CoNiCu (P3m1) was studied in PBE, where its density of states within about 0.4 eV of the Fermi energy equals 1.023 states/eV per atom, its spin polarization around the Fermi energy equals -65.22 % and its largest local magnetic moment (spin contribution) equals 1.703 μB.

Within WC, tetragonal AlAg (No. 123) ((1,1) superlattice) is found to have a density of states within about 0.4 eV of the Fermi energy of 0.355 states/eV per atom, a ħω_p (directional average) of 8.383 eV, an intraband plasma energy for polarisation parallel to the basal plane of 8.330 eV, a c-axis Drude plasma frequency of 8.490 eV, a product of resistivity and electron mean free path, averaged over directions of 8.130 10⁻¹⁶ Ω m² and a resistivity–mean free path product in the basal plane of 8.087 10⁻¹⁶ Ω m².

A two-dimensional crystal of ferrous iodide (bilayer, parallel stacking, I over I) was studied in rev-vdW-DF2, where its work function φ equals 5.14 eV.

monoclinic Al2Ga2P2AsSb (No. 8) ((2,2) superlattice) was studied in PET-OMAD-S (machine-learned potential), where its cell volume per atom equals 22.8 Å³ per atom.

Within PBE+D3(BJ), a two-dimensional crystal of zinc thioaluminate (2L, θ = 180°, S atop S) (remark: doubtful) is found to have a work function φ of 3.21 eV.

When AlFeCo2 (alloy, Pm-3m) is measured, the formation enthalpy is -90 kJ/mol (298 K, high-temperature direct synthesis calorimetry). tetragonal AlFeCo2 (No. 123) was studied in SevenNet-0 (machine-learned potential), where its ΔE_f equals -0.32 eV/atom.

A15 Ta3Sn was studied in WC (remark: doubtful), where its density of states within about 0.4 eV of the Fermi energy equals 0.908 states/eV per atom.

Within PBE+D3(BJ), hexagonal NbWSe2S2 (No. 187) ((4,4) superlattice) is found to have a ρ_calc of 7.176 g/cm^3, a mean nearest-neighbour distance of 2.489 Å, a lattice parameter a of 3.285 Å, a c-axis lattice parameter of 24.70 Å, an average distance between Se and its 3 nearest neighbours of 2.559 Å and an average distance between S and its 3 nearest neighbours of 2.441 Å.

When WO3 (Pm-3m) is measured, a = 3.772 Å (powder). When WO3 (P21/c) is measured, the density is 7.16 g/cm³ (specific gravity). Within PBE, ReO3-type tungstic oxide is found to have a lattice parameter a of 3.834 Å, a ρ_calc of 6.829 g/cm^3, a mean nearest-neighbour distance of 1.917 Å and an average distance between W and its 6 nearest neighbours of 1.917 Å.

Within PET-OMat-S (machine-learned potential), ZrNbC2 (P4/mmm) is found to have a cell volume per atom of 12.2 Å³ per atom.

A sheet of GeBrI (two layers, turned 180°, I over Br) was studied in HSE06, where its theoretical minimum direct band gap equals 3.082 eV.

Within PBE, trigonal NiPd (No. 164) ((4,4) superlattice) (remark: doubtful) is found to have a total magnetic moment per atom of 0.47 Bohr magnetons per atom.

A two-dimensional crystal of tungsten disulphide (bilayer, parallel stacking, S over S) was studied in HSE06, where its theoretical E_gap equals 2.28 eV.

Within revTPSS, orthorhombic FeCoPtNi (No. 47) is found to have a density of states within about 0.4 eV of the Fermi energy of 0.665 states/eV per atom, a spin polarization around the Fermi energy of -38.57 % and a largest local magnetic moment (spin contribution) of 2.911 μB.

trigonal EuCd2SbAs (No. 156) ((1,1) superlattice) was studied in MACE-MPA-0 (machine-learned potential), where its ΔE_f equals -0.56 eV/atom.

hexagonal NbMoSe4 (No. 187) was studied in PBE+D3(BJ), where its ρ_calc equals 6.871 g/cm^3, its mean nearest-neighbour distance equals 2.558 Å, its lattice parameter a equals 3.347 Å, its c-axis lattice parameter equals 12.58 Å and its average distance between Se and its 3 nearest neighbours equals 2.558 Å.